{"compound": "CuAl2-type NiTa2", "method": "r²SCAN+rVV10", "volume [Å³ per atom]": 15.3, "lab value": "volume 15.69 Å³/atom (diffraction)"}
{"compound": "Y4As3", "space_group": "R-3m", "method": "rev-vdW-DF2", "volume [Å³ per atom]": 26.3}
{"compound": "LaPtSn", "space_group": "P-62m", "method": "r²SCAN+rVV10", "volume [Å³ per atom]": 23.6, "lab value": "LaPtSn (Pnma): volume 23.63 Å³/atom (diffraction)"}
{"compound": "V3Ba5O13", "space_group": "P63/m, #176", "method": "r²SCAN", "volume [Å³ per atom]": 17.9}
{"compound": "Pd7Se2", "space_group": "P21/c, #14", "method": "r²SCAN+rVV10", "volume [Å³ per atom]": 15.6, "lab value": "volume 15.45 Å³/atom (diffraction)"}
{"compound": "TaNaO3", "space_group": "R-3c, #167", "method": "B3LYP", "volume [Å³ per atom]": 12.1, "lab value": "TaNaO3 (Pnma): volume 12.54 Å³/atom (diffraction)"}
{"compound": "Ti2Sm3NaSb2O14", "space_group": "P2/c, #13", "method": "r²SCAN", "volume [Å³ per atom]": 12.5}
{"compound": "Ti6C2O", "space_group": "P42/mnm", "method": "r²SCAN", "volume [Å³ per atom]": 12.8}